Simulation summary

NbAs (I41md), +1.2% uniaxial strain along [001]; SevenNet-l3i5 (machine-learned potential); atomic volume: 18 Å^3/atom; vs experiment: unstrained NbAs (I41md): volume = 17.39 Å³/atom (diffraction)
SnSi5 (I-4m2); LDA; Voigt–Reuss–Hill shear modulus: 56.22 GPa; VRH Young's modulus: 138.2 GPa; elastic constant C11: 168.6 GPa; elastic constant C12: 30.91 GPa; elastic constant C13: 56.46 GPa
WTaCO (P3m1); r2SCAN; electronic DOS in a window of about ±0.2 eV centered on the Fermi energy: 0.768 states/eV per atom; mean Fermi speed: 2.047 10⁵ m/s
alpha-BeCl2 (Ibam), +3.6% (001) biaxial strain, out-of-plane dimension fixed; r2SCAN+D3(BJ); calculated smallest direct gap: 7.515 eV
AlGaInSb3 (Imm2), (100) biaxial strain, ε = -1%; PBEsol; atomic volume: 30 Å^3/atom
SnHf2Sr3O9 (P-3m1), (0001) biaxial strain, ε = -1.6%; WC; electron effective mass: 0.41 mₑ
ScAl2 (Fd-3m), on the lattice of ScCo2; WC; electronic DOS in a window of about ±0.2 eV centered on the Fermi energy: 0.584 states/eV per atom
AlGa2PAs2 (I-4m2); PET-OMAD-S+D3(BJ) (machine-learned potential); elastic constant C44: 50.29 GPa
high-temperature clinoenstatite (MgSiO3) (C2/c); WC (remark: doubtful: it includes the strain energy of another functional's geometry); formation energy: -2.8 eV per atom; vs experiment: Mg2Si2O6 (enstatite, Pbca): formation enthalpy = -3089.4 kJ/mol (298 K)
RuNiGeSi (P21), -0.5% uniaxial strain along [010]; PBEsol; lattice parameter along the a axis: 4.643 Å; b: 4.612 Å; c-axis lattice parameter: 4.701 Å; density ρ: 8.594 g/cm^3; average nearest-neighbor distance ⟨dNN⟩: 2.398 Å; shortest Si–neighbor distance in the first coordination shell: 2.402 Å
ScInN2 (P4/mmm); LAK; atomic volume: 12 Å^3/atom
LaSiGeTaO8 (I-4m2); AM05 (remark: doubtful); reciprocal of the direction-averaged inverse hole effective mass: 0.999 mₑ
ReWS3Se (P3m1); PBE+D3(BJ); electronic DOS in a window of about ±0.4 eV centered on the Fermi energy: 0.434 states/eV per atom; spin polarisation of the electronic states near the Fermi level: 11.70 %; largest local spin magnetic moment μ_spin: 0.372 μB
Cr2HF (P-4m2), at 6 GPa; PBE (remark: not the ground state); atomic volume: 9 Å^3/atom
AgNi (P-6m2); PET-OMat-S (machine-learned potential); atomic volume: 14 Å^3/atom
Ca6PAsCl6 (P4/mmm); PBE; formation energy: -2.0 eV per atom
KH2N (P42/ncm); optB88-vdW; atomic volume: 12 Å^3/atom; vs experiment: KH2N (P21/m): volume = 13.86 Å³/atom (diffraction)
VCrN2 (P4/mmm); PBEsol (remark: doubtful); density ρ: 6.421 g/cm^3; average nearest-neighbor distance ⟨dNN⟩: 2.033 Å; lattice parameter along the a axis: 2.886 Å; c-axis lattice parameter: 4.067 Å; avg. NN distance at the V site (6 neighbors): 2.038 Å
InAs, ε = +1.5% along [111], all other strain components zero; PBE; lowest zone-center optical phonon frequency (negative if imaginary): 195.9 cm-1
scrutinyite-type SnO2; PBEsol; bulk elastic modulus: 183 GPa; vs experiment: bulk modulus = 199 GPa (powder, X-ray diffraction in a diamond anvil cell)
orthorhombic RuSrO3, +2.4% (100) biaxial strain, out-of-plane dimension fixed; r2SCAN; strain energy: 16.74 meV/atom; direction-averaged in-plane stress σip (positive for tension): 9.142 GPa
MoTaC2 (R-3m), under 3 GPa pressure; PBE; lattice parameter along the a axis: 3.125 Å; c-axis lattice parameter: 15.19 Å; density ρ: 11.67 g/cm^3; average nearest-neighbor distance ⟨dNN⟩: 2.203 Å; shortest C–neighbor distance in the first coordination shell: 2.203 Å; longest center-to-vertex distance in the C coordination polyhedron: 2.205 Å
SiSn (Cm), +1% biaxial strain in the (001) plane; PBEsol; lattice parameter along the a axis: 16.89 Å; b: 4.606 Å; c-axis lattice parameter: 8.595 Å; density ρ: 5.732 g/cm^3; average nearest-neighbor distance ⟨dNN⟩: 2.663 Å; shortest Si–neighbor distance in the first coordination shell: 2.456 Å
Fe2Pb3Ge4O14 (P321); PBE+U; atomic volume: 14 Å^3/atom